Computed values

crystal & space group & case & method & remark & result & measured \\
\hline
SeTe3Zr2 & Pm & two-dimensional crystal, number of layers: 2 & r2SCAN & - & DOS within ~0.2 eV of EF 0.153 states/eV per atom & - \\
AsCu4Sb3Sr2 & P-4m2 & neutral V_Cu center (site 3 of 3), 30-atom host supercell, chemical potentials taken from the elemental phases & SevenNet-l3i5 (machine-learned potential) & - & formation energy E_f 0.2 eV & - \\
AlN4Sc2Y & R-3m & neutral V_N center (next to 3 Sc and 3 Y), simulation box of 32 atoms & SCAN & - & calculated largest spacing between adjacent energy levels near the Fermi level 0.533 eV; calculated occupied-unoccupied gap 0.000 eV & - \\
CoGaMo4Se8 & F-43m & - & HSE06 & doubtful: the cell's symmetry or starting geometry may have kept it from a lower structure & calculated bandgap energy 0.0 eV & - \\
Al5As7In3P & Pm & neutral V_In center (site 2 of 3), simulation box of 32 atoms & EV93 & doubtful: the moment doesn't fit the electron count, so bands are partly filled on this k-mesh & net spin magnetisation per cell 0.897 μ_B; largest single-site spin moment (m_max) 0.238 μ_B & - \\
Al2As2InSb(100) slab & I-4m2 & film thickness 10.6 Å & PBEsol & - & conduction band minimum below the vacuum level 4.4 eV & - \\
BiO8Sc2W & Cmmm & - & MACE-MPA-0 (machine-learned potential) & - & cell volume per atom 13 Å^3/atom & - \\
Co2Hf5Zr & Cm & - & r2SCAN & - & DOS within ~0.4 eV of EF 1.123 states/eV per atom; mixing energy relative to Zr3Co and Hf3Co in the Cmcm structure 2.723 meV atom⁻¹ & - \\
CaLiMgN3Si & C2/m & O_N center (4-fold site), substituted fraction x = 1/12 & r2SCAN & - & calculated largest spacing between adjacent energy levels near the Fermi level 2.160 eV; calculated occupied-unoccupied gap 0.813 eV & CaLiMgN3Si (C2/m): band gap = 4.6 eV (powder, doped, UV/vis reflectance edge) \\
CdHg2Te6Zn3 & Cm & neutral Hg_i center, 36-atom host supercell, chemical potentials taken from the elemental phases & r²SCAN+SOC & doubtful: it includes the strain energy of another functional's geometry & formation energy E_f 1.6 eV & - \\
AuKSe(010) slab & Cmcm & film thickness 8.1 Å & WC & - & conduction band minimum below the vacuum level 2.3 eV & - \\
Br6Ca2Hg & C2/m & - & r²SCAN+D3(BJ) & - & average interlayer spacing 6.318 Å & - \\